Computed values

Crystal; Symmetry; System; Method; Remark; Highest phonon wavenumber at q = 0 (without LO–TO splitting) [cm^-1]; experiment
CuZnBa4O6; C2/m; -; r2SCAN meta-GGA; without LO-TO splitting; 533; -
RhAsSe; P2_13; -; DFT-LDA; without LO-TO splitting; 283; -
Mn2CoFe3; P4/mmm; under 5 GPa pressure; r2SCAN meta-GGA; "doubtful; without LO-TO splitting"; 321; -
ilmenite-type nickel titanium trioxide; -; -; HSE06 hybrid DFT; "not the ground state; without LO-TO splitting"; 724; highest zone-centre phonon = 705 cm⁻¹ (powder, Raman spectroscopy)
Cd3PbSe2Te2; Cm; -; r2SCAN meta-GGA; without LO-TO splitting; 143; -
PdIn; P6_3/mmc; cell parameters taken from InCu; r2SCAN meta-GGA; without LO-TO splitting; 356; -
Li2KPS4; I-42m; -; HSE06 hybrid DFT; without LO-TO splitting; 557; -
Fe2YGeSi; I4mm; -; HISS; "doubtful: it relaxed to a cell whose proportions differ from the given one's by over 8%; without LO-TO splitting"; 390; -
Co4MnY; F-43m; -; SevenNet-0 (machine-learned potential); without LO-TO splitting; 281; -
Na2SnMg2Te4; C2/m; -; PET-OMat-S (machine-learned potential); without LO-TO splitting; 291; -
InCu2; Cmcm; under 4 GPa pressure; HISS; without LO-TO splitting; 212; -
Al3AgTi2; Cmmm; under biaxial strain of +1.5% in the (010) plane, other dimensions fixed; DFT (PBEsol); without LO-TO splitting; 318; -
Al3CoTi2; R-3m; cell parameters taken from Ti2AgAl3; r2SCAN meta-GGA; without LO-TO splitting; 479; -
AlCd3ScO6; R3m; under 12 GPa pressure; r2SCAN meta-GGA; without LO-TO splitting; 772; -
AlAg2; Cmc2_1; -; DFT (PBEsol); without LO-TO splitting; 271; -
Zn4MgO5; I-4m2; -; r2SCAN meta-GGA; without LO-TO splitting; 624; -
Heusler GaMnCo2; -; -; HSE12s; "doubtful; without LO-TO splitting"; 239; GaMnCo2 (Fm-3m): highest zone-centre phonon = 260 cm⁻¹ (film, room-temperature infrared reflectance and transmittance)
LaSiAl3; I4mm; -; HSE06 hybrid DFT; without LO-TO splitting; 357; -
CuRu3Y2; R-3m; -; MACE-MPA-0 (machine-learned potential); without LO-TO splitting; 238; -
Li2RbCsI4; Imm2; (100) in-plane biaxial strain of -2%; DFT (PBEsol); without LO-TO splitting; 332; -
Sc2ZnGeO6; R3; -; rigid-ion Morse (force field); without LO-TO splitting; 802; -
chalcopyrite lithium gallium diselenide; -; -; r2SCAN+D3(BJ)-ATM; without LO-TO splitting; 352; -
SnLa3O; Pm-3m; -; AM05; without LO-TO splitting; 360; -
C38-type manganese aluminum germanide; -; under 5 GPa pressure; DFT (PBEsol); without LO-TO splitting; 356; -